crystal	symmetry	case	functional	remark	result	expt.
V2MoCo9	P-3m1	-	PBEsol	-	polycrystalline longitudinal elastic wave velocity v_l 7.347 km/s; shear sound speed (polycrystalline) 4.240 km/s; Debye temperature Θ_D from the average sound velocity 637.0 K	-
Mn2CoSn	F-43m	-1% biaxial strain in the (111) plane	AM05	doubtful: the run may have ended in a false, metastable or unconverged electronic or spin state	net magnetization 1.92 μ_B/atom	unstrained Mn2CoSn (F-43m): saturation moment per atom 0.745 μB (polycrystal, 5 K, SQUID)
CoCuAl2	Fm-3m	-	PBEsol+SOC	-	calculated energy band gap 0.00 eV	-
orthorhombic Ag₂HgGeS₂Se₂	No. 42	-	HSE06	doubtful: it includes the strain energy of another functional's geometry	formation energy from the elements -0.29 eV/atom	-
β-PbO₂	No. 136	(110) biaxial strain, ε = +0.5%	r²SCAN	-	lowest zone-center optical phonon frequency (negative if imaginary) 55.72 cm-1	-
B3 BeTe	-	-	PET-OMat-S (machine-learned potential)	-	mean phonon thermal conductivity κ_ph at a temperature of 300 K 78.84 W/(m K); average lattice thermal conductivity of the isotopically pure crystal at 300 K 158.7 W/(m K)	-
orthorhombic FrNa₃I₄	No. 65	-	PBEsol	-	average high-frequency dielectric constant 3.372; zero-frequency electronic refractive index (directional average) 1.836	-
hexagonal Au₂Al	No. 194	-	PET-OMat-S (machine-learned potential)	-	atomic volume 17.7 A^3/atom	-
orthorhombic CaGaSi	No. 47	-	optPBE-vdW	-	atomic volume 21.8 A^3/atom	-
cubic CuAlC₄N₄	No. 215	-	PBEsol	-	formation energy from the elements 0.27 eV/atom	-
orthorhombic Ba₂As₂O₇	No. 74	-	TM	-	hole conductivity effective mass (directional harmonic mean) 1.449 mₑ	-
cubic Ru₃Ga	No. 225	using the Fe₃Ga cell parameters	r²SCAN	-	average nearest-neighbor distance 2.509 angstrom; mean distance d_avg of the 8 nearest atoms from the Ru site 2.509 angstrom	-
Cs3SbS3	R3m	-	PBEsol	-	hole conductivity effective mass (directional harmonic mean) 2.192 mₑ; Voigt–Reuss–Hill shear modulus 4.48 GPa; Hill-averaged Young's modulus 12.00 GPa; C11 15.97 GPa; C12 4.98 GPa	-
monoclinic AlBiSe	No. 11	+1.2% uniaxial deformation along [010]	r2SCAN+D3(BJ)	-	cell length a 6.189 angstrom; lattice constant b 4.028 angstrom; lattice constant c 7.469 angstrom; D_calc 5.810 g/cm3; average nearest-neighbor distance 2.537 angstrom; shortest Se–X distance (X in the first shell) 2.447 angstrom	-
cubic Sn₆SiO₈	No. 216	-	PBEsol	without LO-TO splitting	top zone-centre optical mode 828 cm-1	-
trigonal Mg₂Pd₃Ga	No. 164	using the Mg₂Pd₃Sn cell parameters	r²SCAN	-	density of electronic states g(E) within roughly 0.2 eV on either side of the Fermi level 0.392 states/eV per atom; unscreened plasma energy averaged over polarisation directions 7.004 eV; ab-plane unscreened plasma frequency 7.097 eV; ħω_p,c 6.814 eV; bulk resistivity × MFP, directional mean 9.169 10⁻¹⁶ Ω m²; in-plane ρ_0 × λ (⊥ c) 8.888 10⁻¹⁶ Ω m²	-
hexagonal Mn₆SiGe₂	No. 189	-	HSE06	doubtful	atomic volume 15.8 A^3/atom	-
trigonal HfZrO	No. 156	-	PBEsol	-	bulk resistivity × MFP, directional mean 17.53 10⁻¹⁶ Ω m²; in-plane ρ_0 × λ (⊥ c) 25.73 10⁻¹⁶ Ω m²; ρ_0λ along c 10.71 10⁻¹⁶ Ω m²; ν_VRH 0.268; polycrystalline longitudinal elastic wave velocity v_l 5.537 km/s; shear sound speed (polycrystalline) 3.117 km/s	-
hexagonal V₄ZnGeC₂	No. 187	-	PET-OMAD-S (machine-learned potential)	-	formation energy from the elements -0.50 eV/atom	-
monoclinic HfMnAu₄	No. 12	+1.5% [010]/[100] shear strain	r²SCAN	-	density of electronic states g(E) within roughly 0.2 eV on either side of the Fermi level 0.318 states/eV per atom; spin polarization near the Fermi level 20.83 %; maximum site-projected spin moment 4.359 μB; ΔE vs. the undeformed cell 0.882 meV/atom; shear component of the stress tensor 1.053 GPa	-
cubic Cs₂NaHgF₆	No. 225	4 GPa	optPBE-vdW	-	lowest zone-center optical phonon frequency (negative if imaginary) 75.32 cm-1	-
tetragonal Ca₂AuSb	No. 123	-	vdW-DF3-opt1	-	density of electronic states g(E) within roughly 0.2 eV on either side of the Fermi level 0.299 states/eV per atom; Fermi velocity averaged over the Fermi surface 6.677 10⁵ m/s	-
Ag2SOH2	Pmn21	-	HSE06	-	calculated energy band gap 1.87 eV	-
rhombohedral CdAlAsSe	No. 160	using the ZnAlAsSe cell parameters	GW (G0W0 from HSE06)	-	calculated energy band gap 3.05 eV	-